crystal & symmetry & case & method & remark & result & experimental value \\
\hline
rock-salt ScN & Fm-3m & -1.2% biaxial strain in the (001) plane & AM05 & - & cell volume per atom 11.0 A^3/atom & unstrained ScN (Fm-3m): volume 10.94 Å³/atom (diffraction) \\
B3 beryllium telluride & - & biaxially strained by +0.75% in the (001) plane & PET-OMAD-S (machine-learned potential) & - & directionally averaged lattice thermal conductivity κ_L at 300 K 83.34 W/m-K; lattice thermal conductivity perpendicular to the c axis at 300 K 83.37 W/m-K; c-axis lattice thermal conductivity at 300 K 83.27 W/m-K; direction-averaged lattice contribution to the thermal conductivity at 300 K with every element isotopically pure 161.0 W/m-K & - \\
Ba2N & R-3m & - & revPBE & - & mean density of states in a window of roughly ±0.2 eV centred on E_F 0.592 states/eV per atom; Fermi-surface average of v_F 2.858 10⁵ m/s & - \\
AuGaO2 & P63/mmc & - & PET-OMAD-S (machine-learned potential) & - & cell volume per atom 11.9 A^3/atom & - \\
NaNCO & R3m & +2% biaxial strain in the (0001) plane, other dimensions held & GGA-PBEsol & - & hole conductivity effective mass (directional harmonic mean) 2.573 mₑ; energy relative to the unstrained structure 1.171 meV atom⁻¹; average in-plane stress (σ_xx + σ_yy)/2 (tensile > 0) 0.867 GPa & - \\
zinc-blende boron monophosphide & - & - & GGA-PBE & - & hole conductivity effective mass (directional harmonic mean) 0.282 mₑ & - \\
Zn2SeTe & P-4m2 & +3% uniaxial strain along [001], other dimensions held & GGA-PBEsol & - & theoretical minimum vertical band gap 0.779 eV & unstrained ZnSe0.5Te0.5 (alloy, F-43m): band gap 2.3 eV \\
fluorite ceric oxide & - & biaxially strained by +1.5% in the (001) plane & WC & - & cell volume per atom 13.5 A^3/atom & unstrained CeO2 (Fm-3m): volume 13.20 Å³/atom (diffraction) \\
B2 IrAl & Pm-3m & - & MACE-MPA-0 (machine-learned potential) & without LO-TO splitting & top zone-centre optical mode 256 cm⁻¹ & - \\
SnAgNi2 & Fm-3m & - & GGA-PBEsol & without LO-TO splitting & top zone-centre optical mode 209 cm⁻¹ & - \\
SnGe & F-43m & biaxially strained by -1.5% in the (001) plane & SCAN & - & mean density of states in a window of roughly ±0.2 eV centred on E_F 0.030 states/eV per atom & - \\
titanium(IV) selenide (TiSe2) & Pbcn & - & MACE-MPA-0 (machine-learned potential) & - & cell volume per atom 22.4 A^3/atom & TiSe2 (P-3m1): volume 21.60 Å³/atom (diffraction) \\
GaBNAs & P-6m2 & biaxially strained by -0.5% in the (0001) plane & LDA & - & cell volume per atom 15.2 A^3/atom & - \\
indium monophosphide (InP) & - & +2.4% axial strain along [110] at fixed cross-section & GGA-PBE & - & energy relative to the unstrained structure 4.840 meV atom⁻¹; uniaxial stress (tension positive) 2.441 GPa & - \\
elemental rubidium (Rb) & Im-3m & - & optB88-vdW & - & cell volume per atom 71.3 A^3/atom & volume 88.23 Å³/atom (77 K, diffraction) \\
VNbCN & P3m1 & on the lattice of HfNbCN & r²SCAN & - & theoretical band gap 0.00 eV & - \\